compound; space group; case; method; result; observed
tetragonal potassium metaniobate; -; W-for-Nb substitution, doped with 25% tungsten and biaxially strained by +2.25% in the (001) plane; DFT (LDA); "lattice constant a 4.036 Å; lattice constant c 3.910 Å; mean distance from the doped site to its 6 nearest neighbours 1.953 Å; change in volume per atom -0.637 %"; -
hexagonal-diamond germanium; -; -; DFT-PBE; "lattice constant a 4.061 Å; lattice constant c 6.693 Å; density 5.048 g/cm³; mean distance to the nearest neighbour 2.491 Å; shortest distance between two atoms other than H 2.491 Å"; "Ge (P63/mmc): a = 3.986, c = 6.577 Å (nanostructure, synchrotron X-ray diffraction); Ge (phase not stated): density 5.33 g/cm³ (77 K)"
SnSiC2; P3m1; -; DFT-PBEsol; "lattice constant a 3.323 Å; lattice constant c 16.42 Å"; -
Ir7Pt; P-1; Ga substituting for Pt, 1 in 4; DFT-PBE; "lattice constant a 2.745 Å; lattice constant b 4.750 Å; lattice constant c 9.099 Å; mean distance from the doped site to its 12 nearest neighbours 2.741 Å; change in volume per atom -0.219 %"; -
A15 Nb3Ir; -; Au-for-Ir substitution, substituted fraction x = 1/8; DFT-PBEsol; "lattice constant a 5.121 Å; mean distance from the doped site to its 12 nearest neighbours 2.900 Å; change in volume per atom 0.448 %"; -
2H-molybdenum(IV) selenide; -; W-for-Mo substitution, substituted fraction x = 1/8; r2SCAN+D3(BJ); "lattice constant a 3.302 Å; lattice constant c 13.01 Å; mean distance from the doped site to its 6 nearest neighbours 2.526 Å; change in volume per atom 0.047 %"; -
hexagonal Ti5Ga4; #193; Hf-for-Ti substitution (14-fold site), 10% Hf doping; DFT-PBEsol; "lattice constant a 7.817 Å; lattice constant c 5.380 Å; mean distance from the doped site to its 14 nearest neighbours 2.934 Å; change in volume per atom 1.918 %"; -
CoNi2TeO6; R3; -; DFT-PBE; "lattice constant a 5.164 Å; lattice constant c 13.97 Å"; -
tetragonal CuAuSn; #139; -; DFT-PBEsol; "lattice constant a 4.079 Å; lattice constant c 12.79 Å"; -
orthorhombic CoCuInSb; #31; As-for-Sb substitution, 25% As doping; DFT-PBE; "lattice constant a 3.920 Å; lattice constant b 5.116 Å; lattice constant c 7.058 Å; mean distance from the doped site to its 6 nearest neighbours 2.520 Å; change in volume per atom -2.368 %"; -
WMoP2As2; Cm; -; DFT-PBEsol; "lattice constant a 11.43 Å; lattice constant b 3.194 Å; lattice constant c 5.129 Å"; -
beta-lithium orthophosphate; -; Mn-for-Li substitution (site 1 of 2), 8.33% Mn doping; DFT-r2SCAN; "lattice constant a 6.186 Å; lattice constant b 5.241 Å; lattice constant c 4.856 Å; mean distance from the doped site to its 4 nearest neighbours 2.127 Å; change in volume per atom 3.334 %"; -
rhombohedral magnesium tin nitride (MgSnN2); #160; O-for-N substitution (next to 3 Mg and 1 Sn), substituted fraction x = 1/14; DFT-PBEsol; "lattice constant a 3.418 Å; lattice constant c 16.78 Å; mean distance from the doped site to its 4 nearest neighbours 2.091 Å; change in volume per atom 0.550 %"; -
tetragonal IrPdGe; #129; -; DFT-PBEsol; "lattice constant a 3.833 Å; lattice constant c 6.274 Å"; -
CsCu4As3; P4/mmm; -; DFT-PBE; "lattice constant a 4.119 Å; lattice constant c 10.13 Å"; -
Pt2CuAl; P4/mmm; -; DFT-PBEsol; "lattice constant a 3.944 Å; lattice constant c 3.500 Å"; -
rhombohedral germanium(II) telluride; -; As-for-Te substitution, substituted fraction x = 1/16; DFT-r2SCAN; "lattice constant a 4.131 Å; lattice constant c 11.19 Å; mean distance from the doped site to its 6 nearest neighbours 2.887 Å; change in volume per atom -1.607 %"; -
trigonal PdNiSi; #157; Pt-for-Ni substitution, substituted fraction x = 1/9; DFT-PBE; "lattice constant a 6.157 Å; lattice constant c 3.552 Å; mean distance from the doped site to its 4 nearest neighbours 2.417 Å; change in volume per atom 1.870 %"; -
tetragonal barium zirconium oxide (BaZrO3); #140; -; DFT-PBE; "lattice constant a 5.981 Å; lattice constant c 8.458 Å"; -
Li4NaF5; I4/mmm; -; DFT-PBEsol; "lattice constant a 2.984 Å; lattice constant c 20.53 Å"; -
brookite (titanium(IV) oxide); -; -; DFT-PBE; "lattice constant a 5.175 Å; lattice constant b 9.266 Å; lattice constant c 5.508 Å; density 4.017 g/cm³; mean distance to the nearest neighbour 1.888 Å; shortest distance between two atoms 1.867 Å"; a = 9.19 Å (oP24, on the paper's own axes), density 4.17 g/cm³ (brookite, given as relative density)
trigonal Hf5ZrN6; #157; -; DFT-PBE; "lattice constant a 5.482 Å; lattice constant c 5.459 Å"; -
trigonal CaMg2Bi2; #164; Li-for-Mg substitution, substituted fraction x = 1/12; DFT-r2SCAN; "lattice constant a 4.733 Å; lattice constant c 7.696 Å; mean distance from the doped site to its 4 nearest neighbours 2.918 Å; change in volume per atom -0.580 %"; -
rock-salt HfC; Fm-3m; Zr substituting for Hf, 1 in 16; DFT-PBE; "lattice constant a 4.662 Å; mean distance from the doped site to its 6 nearest neighbours 2.339 Å; change in volume per atom 0.167 %"; -